Crystal, Space group, Functional, Mean atomic volume [Å³/atom], observed
TlNbO3, P4mm, r2SCAN+rVV10, 15.2, -
BaLaScOsSiO3, P4/nmm, r²SCAN, 16.8, -
Cr3Si5B, Cmcm, r²SCAN, 11.0, -
SrLa2O2, I4/mmm, r2SCAN+rVV10, 32.4, -
Sc4Pt3Sb4, P-4m2, r²SCAN, 22.5, -
LiCu15Zn8Sn8OTe7Se24, P1, HSEsol, 23.7, -
Yb2Ta7C8, P-3m1, r²SCAN, 12.5, -
alpha-Cu3V2O8, -, r2SCAN+U+rVV10, 11.7, volume 11.98 Å³/atom (diffraction)
Cs2Sn2Te5, I-42m, HSE06+D3, 45.4, -
Li2ZrO3, Fddd, r²SCAN, 10.4, -
Ti2SnO6, P-31m, HSEsol, 10.4, -
Y2SeS2, Ibca, r2SCAN+rVV10, 26.4, -
InAlTiGeO6, C2, r²SCAN, 20.0, -
Rh3Ir, P6_3/mmc, r²SCAN, 13.9, -
Sc9Sb3N8, P-3m1, PBEsol, 14.0, -
PoO(TeO3), Pca2_1, r2SCAN+rVV10, 15.0, -